| Crystal | Symmetry | System | Theory | Remark | Result | measured |
|---|---|---|---|---|---|---|
| GeSiN2O | Cm | neutral Ge vacancy, under -1.5% of biaxial strain in the (001) plane (on the ordered crystal's own axes), 35-atom cell | GGA-PBE | - | largest spin moment on one atom 0.549 μB | - |
| FeMnPt₆ | Fm3̄m | - | GGA-PBEsol | not the ground state | density of states within about 0.4 eV of the Fermi level 0.879 states/eV per atom; spin polarisation near the Fermi level -4.35 %; largest spin moment on one atom 3.690 μB | - |
| K2RuMoO6 | P4/mmm | neutral H interstitial, 30-atom cell, from the pure elements | r²SCAN | - | formation energy -0.2 eV | - |
| Al₂PSb(112̄0) surface | R3m | 4.1 Å thin film | HSE | - | calculated smallest direct gap 2.632 eV | - |
| Ba₃Nb₂O₉Sr | P3̄m1 | N_{O} defect (6-fold site), 1 in every 18 substituted | GGA-PBEsol | - | lattice constant a 5.926 Å; lattice constant c 7.668 Å; mean distance from the doped site to its 2 nearest neighbours 2.179 Å; change in volume per atom 0.549 % | - |
| O₄SnV | Cmmm | Va_{Sn}⁰ defect, supercell size: 24 atoms | GGA-PBEsol | doubtful | density of states within about 0.4 eV of the Fermi level 0.001 states/eV per atom; largest spin moment on one atom 0.000 μB | - |
| CN₂NbZr₂ | Imm2 | - | PET-MAD-S 1.6 (machine-learned potential) | without LO-TO splitting | highest zone-center phonon 590 cm⁻¹ | - |
| zinc-blende CdS | F-43m | - | HSE06@PBE | - | calculated smallest direct gap 2.026 eV | band gap = 2.4 eV (sphalerite) |
| zincblende aluminum nitride(110) surface | - | 7.7 Å thin film | MACE-MPA-0+D3(BJ) (machine-learned potential) | - | surface energy 2.6 J/m² | - |
| zincblende magnesium selenide(110) surface | - | 4.2 Å thin film | GGA-PBE | - | surface energy 0.4 J/m² | - |
| AsIn₃NP(010) surface | Cm | 4.0 Å thin film | GGA-PBE | - | electron affinity 3.8 eV | - |
| Ru4Cu3Al3 | C2/m | (100) surface, 14.5 Å film | GGA-PBEsol | - | work function 4.1 eV | - |
| cotunnite-type barium iodide(010) surface | - | 10.9 Å thin film | r²SCAN | - | electron affinity 2.4 eV | - |
| Th2SiGe | Pmc21 | - | r²SCAN | - | volume 25 Å³ per atom | - |
| AlBN₂(010) surface | Pmc2₁ | 15.1 Å thin film | r²SCAN | - | electron affinity 2.8 eV | - |
| kyanite (Al2SiO5) | P-1 | Ge substituting for Al (site 3 of 4), 1 in 8 | GGA-PBEsol | doubtful | net spin moment of the cell 0.500 μB; largest spin moment on one atom 0.184 μB | - |
| Na₄PtRuSb₄ | P1̄ | - | GGA-PBE | - | lattice constant a 5.772 Å; lattice constant b 6.331 Å; lattice constant c 7.781 Å | - |
| B1 rubidium bromide | - | V_{Rb}⁰ defect, supercell of 32 atoms, under bromine-rich conditions | r²SCAN | doubtful | formation energy 1.2 eV | - |
| cobalt monoboride | Pnma | - | GGA-PBEsol | - | formation energy -0.5 eV per atom | - |
| bcc indium(001) surface | - | 11.4 Å thin film | GGA-PBEsol | doubtful | density of states within about 0.2 eV of the Fermi level 0.536 states/eV per atom | - |
| wurtzite magnesium oxide(101̄0) surface | - | 8.6 Å thin film | HSE | - | calculated band gap 4.3 eV | bulk MgO (Fm-3m): band gap = 7.7 eV (approximate) |
| GePdPtSi | Pm | V_{Ge}⁰ defect (next to 4 Pd, 2 Pt and 2 Si), supercell size: 32 atoms | LDA | - | mean outward shift of the defect site's first shell of neighbours -0.019 Å; largest shift of a host atom 0.092 Å | - |
| Mo₂S₃Se₅W₂ | P3m1 | V_{Se}⁰ defect (site 1 of 5), supercell size: 36 atoms | rVV10 | - | mean outward shift of the defect site's first shell of neighbours -0.021 Å; largest shift of a host atom 0.065 Å | - |
| MgO₃Zn₂ | P2/m | V_{Zn}⁰ defect (site 3 of 3), supercell size: 48 atoms | GGA-PBE | - | mean outward shift of the defect site's first shell of neighbours 0.136 Å; largest shift of a host atom 0.142 Å | - |
| NbSSe | R3m | two-dimensional crystal, 2-layer-thick film | vdW-DF-cx | - | density of states within about 0.2 eV of the Fermi level 0.917 states/eV per atom | - |
| silver chloride | - | (001) slab, ≈11 Å thick, Ag → Li substitution at the outermost Ag sites | PBE+D3 | - | electron affinity 3.4 eV | - |
| GaIn₂S₄ | P3m1 | two-dimensional crystal, 2-layer-thick film | r2SCAN+D4 | doubtful | work function 4.0 eV | - |
| MgPb(100) surface | C2/m | 5.5 Å thin film | EAM (force field) | - | surface energy 0.4 J/m² | - |
| C₂I₂LaY | Cm | - | optB88-vdW | - | formation energy -1.2 eV per atom | - |
| 2H-WS2 | P63/mmc | sheet, 2 layers | GGA-PBEsol | - | ionization energy 5.4 eV | WS2 (R3m): ionisation energy = 5.74 eV (film, 1 layer) |
| CsI3 | Pnma | (001) surface, 10.5 Å film | HSE | - | electron affinity 3.9 eV | - |
| B2 cesium chloride | - | Ba_{Cs} defect, 25% Ba substitution | GGA-PBEsol | doubtful: the moment doesn't fit the electron count, so bands are partly filled on this k-mesh | net spin moment of the cell 0.593 μB; largest spin moment on one atom 0.070 μB | - |